[HSE06@PBE] triclinic NaO3Cl [No. 2], substitutional Se on the Cl site, substitution level 1/6: calculated largest energy gap near the Fermi level = 4.724 eV, calculated ε(lowest unoccupied) − ε(highest occupied) = 1.726 eV, cell spin magnetic moment = 1 μ_B, largest local spin magnetic moment μ_spin = 0.165 μ_B
[HSE03] orthorhombic Pb2TiSnO6 [No. 38], neutral Sn-on-Pb antisite defect, simulation box of 30 atoms: calculated largest energy gap near the Fermi level = 2.493 eV, calculated ε(lowest unoccupied) − ε(highest occupied) = 2.493 eV
[WC] Cd4S2SeTe [R3m], neutral Te vacancy, 32-atom cell: calculated largest energy gap near the Fermi level = 0.558 eV, calculated ε(lowest unoccupied) − ε(highest occupied) = 0.558 eV
[r2SCANh] ZrSe2 [P21/c], Nb substituting for Zr, 12.5% Nb: calculated largest energy gap near the Fermi level = 0.874 eV, calculated ε(lowest unoccupied) − ε(highest occupied) = 0.874 eV, cell spin magnetic moment = 1 μ_B, largest local spin magnetic moment μ_spin = 0.894 μ_B [experiment: undoped ZrSe2 (phase not stated): band gap = 1.2 eV (single crystal, 298 K, indirect, E perpendicular to c, optical transmission)]
[HSE06@PBE] WSeTe [P3m1], neutral Se vacancy (site 4 of 4), 36-atom cell: calculated largest energy gap near the Fermi level = 0.855 eV, calculated ε(lowest unoccupied) − ε(highest occupied) = 0.855 eV
[HSE06@PBE] rutile-type silica, substitutional Sn on the Si site, substitution level 1/16: calculated largest energy gap near the Fermi level = 6.450 eV, calculated ε(lowest unoccupied) − ε(highest occupied) = 6.450 eV [experiment: undoped SiO2 (P42/mnm): optical gap = 8.75 eV (single crystal, 290 K, optical absorption threshold)]
[PBE0] Al2TaNbO8 [Pnc2], W substituting for Ta, 1 in 4: calculated largest energy gap near the Fermi level = 2.707 eV, calculated ε(lowest unoccupied) − ε(highest occupied) = 2.070 eV, cell spin magnetic moment = 1 μ_B
[LDA+SOC] hexagonal tungsten disulfide [No. 194]: calculated largest energy gap near the Fermi level = 0.759 eV, calculated ε(lowest unoccupied) − ε(highest occupied) = 0.759 eV [experiment: band gap = 1.35 eV (layer-type)]